Calculated properties

ordered MoS1.75Se0.25 in P3m1, #156 by LDA => direction-averaged hole mass mh (harmonic mean) 0.889 m_e
WTeMo2O12 in P4, #75, under biaxial strain of -2.25% in the (100) plane, other dimensions fixed by GGA-PBEsol => calculated band-gap energy 0.8 eV
ordered Ga0.5Al0.5As0.5Sb0.5 in Pmm2, #25, at the lattice parameters of GaAlPSb by GGA-PBE (remark: without LO-TO splitting) => maximum zone-center phonon frequency (no LO-TO splitting) 362 cm-1
Ag2HgSiO4 in Pc, #7, uniaxially strained by +1.6% along [010], zero transverse strain by LDA => calculated band-gap energy 0.0 eV
La2LuAlO6 in C2/m, #12, uniaxial strain ∥ [010]: -2.4% by GGA-PBEsol => electron band mass 1.15 m_e
LuPdIn in P-62m, #189, ε_biax = +1% in the (0001) plane by GGA-PBEsol (remark: doubtful) => strain energy per atom 1.920 meV atom⁻¹
ordered Hf0.5Zr0.5NbS4 in C2/m, #12 by GGA-PBE => E_form -1.3 eV/atom
anatase VO2, at the lattice parameters of TiO2 by LDA => calculated band-gap energy 0.0 eV; vs measured: unstrained VO2 (monoclinic M1, P21/c): band gap = 0.7 eV (approximate, insulating phase below 68 C)
MoSe2, ultrathin sheet by LAK => min. optical phonon freq. at Γ (imag. as negative) 163.4 cm-1
KBiTe2 in R-3m, #166 by GGA-PBE => Voigt–Reuss–Hill shear modulus 14.26 GPa, E_Hill 35.90 GPa, elastic constant C11 47.85 GPa, elastic constant C12 12.77 GPa, elastic constant C13 16.09 GPa
Nb2O5 in P2/m, #10 by r²SCAN => energy difference ΔE with respect to the I4/mmm phase -136.2 meV atom⁻¹
MgZn2Te3 in P3m1, #156 by GGA-PBEsol => direction-averaged hole mass mh (harmonic mean) 0.232 m_e
ordered Ge0.5Si0.5O2 in Cmmm, #65, uniaxial strain ∥ [100]: +1.5% by rigid-ion Morse (force field) => strain energy per atom 2.048 meV atom⁻¹, uniaxial stress (tension positive) 4.835 GPa
ordered HfS0.5SeTe0.5 in P3m1, #156, ordering with P3m1 symmetry, 30% of pairs unlike by PBE+D3(BJ) => DOS within ~0.4 eV of EF 0.180 states/eV per atom, relative energy vs. the P3m1 ordering with 20% heteroatomic pairs -2.671 meV atom⁻¹
Ni2CuAl in P3m1 by r²SCAN => E_form -0.3 eV/atom; vs measured: Ni2CuAl (alloy, Pm-3m): formation enthalpy = -155.6 kJ/mol (high-temperature direct reaction calorimetry)
MnTe in P63/mmc, #194 by GGA-PBEsol => lattice parameter along the a axis 3.972 Å, lattice parameter c 6.190 Å, crystallographic density Dx 7.168 g/cm³, average nearest-neighbor distance 2.767 Å, d_min(Mn–first shell) 2.767 Å, maximum distance from Mn to its first-shell neighbors 3.095 Å; vs measured: a = 4.12, c = 6.7 Å (NiAs type, composition may deviate from nominal); MnTe (hexagonal, P63/mmc): density = 6 g/cm³ (298 K)
IrV2NbO8 in Cmmm by GGA-PBEsol => magnetic moment 0.1 μ_B/atom
Tl2N2O3S3 in Pm, #6 by revPBE => E_form -0.2 eV/atom
InGaNAs in R3m, #160 by GGA-PBEsol => lattice parameter along the a axis 3.754 Å, lattice parameter c 18.51 Å, crystallographic density Dx 6.032 g/cm³, average nearest-neighbor distance 2.129 Å
HfS2, ultrathin sheet, isotropic in-plane strain of +0.75% by MS2 => ionization potential 6.7 eV
ordered MoS0.5Te1.5 in Imm2, #44, ε_biax = -0.5% in the (010) plane by optB88-vdW => direction-averaged hole mass mh (harmonic mean) 1.016 m_e, strain energy per atom 0.655 meV atom⁻¹, direction-averaged in-plane stress σip (positive for tension) -0.828 GPa
MgCdS2 in I-42d by SevenNet-l3i5+D3(BJ) (machine-learned potential) => elastic constant C44 21.63 GPa
Zr6GaSn in P-6m2, -3% biaxial strain in the (0001) plane by GGA-PBE => average volume per atom 21 Å3/atom
GaB4N3As2 in Cm, #8 by rev-vdW-DF2 (remark: doubtful) => electron band mass 0.78 m_e